Simulation summary

cristobalite-type AlPO₄ (I4̄) (biaxial ε∥ = -3%, (001) plane) was studied in B1WC, where its mean atomic volume equals 15 Å³ per atom. In the lab, unstrained AlPO4 (P3121) shows a volume of 12.86 Å³/atom (diffraction).
Ga₂TeSe (P6̄m2) (+1.2% [112̄0] uniaxial strain) was studied in rVV10, where its mean atomic volume equals 29 Å³ per atom.
InSb₂S (P1̄) was studied in PBEsol (remark: doubtful), where its b-axis lattice constant equals 6.899 Å.
In₃AlZn₂Ti₆ (I4mm) was studied in HSE12s, where its calculated bandgap energy equals 0.0 eV.
Within r²SCAN, Al₂ZnNiCa (I4mm) (remark: without LO-TO splitting) is found to have a highest optical phonon frequency at Γ of 319 cm⁻¹.
β-InCl was studied in PBEsol (remark: without LO-TO splitting), where its highest optical phonon frequency at Γ equals 132 cm⁻¹.
Within PBEsol, Cu2HgSiSe2Te2 (Fmm2) (remark: without LO-TO splitting) is found to have a highest optical phonon frequency at Γ of 372 cm⁻¹.
MoSi₂C₃ (P3m1) was studied in PBEsol (remark: without LO-TO splitting), where its highest optical phonon frequency at Γ equals 790 cm⁻¹.
CsRbHCl (R3m) (+1.6% biaxial strain in the (0001) plane) was studied in PET-OMat-S (machine-learned potential), where its strain energy Es equals 0.846 meV atom⁻¹ and its average in-plane stress (tensile positive) equals 0.252 GPa.
Within HSE06+D3, 2H-WSe₂ (shear strain of +1.5% between the [112̄0] and [0001] directions) is found to have a calculated minimum vertical band gap of 2.038 eV, a strain energy Es of 0.204 meV atom⁻¹ and a shear stress of 0.222 GPa. Experiment gives WSe2 (P63/mmc) a smallest direct gap of 1.69 eV (as the energy of the A exciton, extrapolated to 0 K, by reflectance contrast spectroscopy, on a flake 20 nm thick).
AlIn₂P₂As (Cm) was studied in vdW-DF3-opt1, where its harmonic average of the effective mass of holes over crystal directions equals 0.141 m₀.
YAgFr₂Br₂Cl₄ (I4/mmm) was studied in PET-MAD-S 1.6 (machine-learned potential), where its G_Hill equals 11.48 GPa, its Young's modulus E in the Hill approximation equals 29.86 GPa, its c11 equals 41.18 GPa, its c12 equals 17.19 GPa, its c13 equals 13.57 GPa and its c33 equals 53.71 GPa.